r2SCAN+rVV10 run on AgLi2P in P63/mmc, no. 194 finished: ρ = 4.13 g/cm3, energy relative to competing phases = 19 meV atom⁻¹, atomisation energy per atom = 3.02 eV per atom, total density of states (TDOS) at EF = 0.07 per eV per atom
r2SCAN+rVV10 run on CsYbCl3 in Pm-3m finished: bulk modulus K = 31 GPa
r²SCAN run on VCoCs2F6 in Pmma, no. 51 finished: maximum atomic magnetic moment μ_max = 2.59 μ_B, volume magnetization μ0M = 0.00 T, FM stabilisation energy against the most favourable competing order = -40 meV per magnetic atom
r2SCAN+U run on LiFe2F6 in P21 finished: ΔHf = -2.73 eV per atom
PBE run on AlWGe in I4mm, no. 107 finished: net spin moment = 0.00 μ_B/atom
r²SCAN run on LiSn in R-3 finished: net spin moment = 0.00 μ_B/atom
r2SCAN+rVV10 run on CsMnCl3 in R-3m finished: volume per atom = 27.0 A^3/atom [expt.: volume = 27.94 Å³/atom (diffraction)]
PBE0 run on Lu2BaF8 in C2/c, no. 15 finished: volume per atom = 15.2 A^3/atom
r²SCAN run on Bi2Sn4In3Au3 in P3m1, no. 156 finished: net spin moment = 0.00 μ_B/atom
PBE run on GdB6 in Pm-3m, no. 221 finished: bulk modulus K = 169 GPa [expt.: bulk modulus = 190 GPa (single crystal, 298 K, X-ray compression)]
r²SCAN run on Fe2Mn4Si2B in Amm2, no. 38 finished: net spin moment = 1.83 μ_B/atom
r²SCAN run on Co3Fe4Ge in Im-3m, no. 229 finished: maximum atomic magnetic moment μ_max = 2.90 μ_B, volume magnetization μ0M = 2.09 T, Fermi-level spin polarization magnitude = 60 %, FM stabilisation energy against the most favourable competing order = 135 meV per magnetic atom
r²SCAN run on Sn2Pd6Ge in P-62m, no. 189, treated as non-magnetic finished: ΔHf = -0.55 eV per atom
PBE run on W2FeCoP2 in Pmc21 finished: ρ = 12.36 g/cm3, energy relative to competing phases = 0 meV atom⁻¹, atomisation energy per atom = 6.07 eV per atom, total density of states (TDOS) at EF = 0.85 per eV per atom
r2SCAN+rVV10 run on Sr2PoTe4 in Cmmm, no. 65 finished: ρ = 5.24 g/cm3, atomisation energy per atom = 3.45 eV per atom
r2SCAN+rVV10 run on AcAlF6 in R-3m, no. 166 finished: ΔHf = -4.27 eV per atom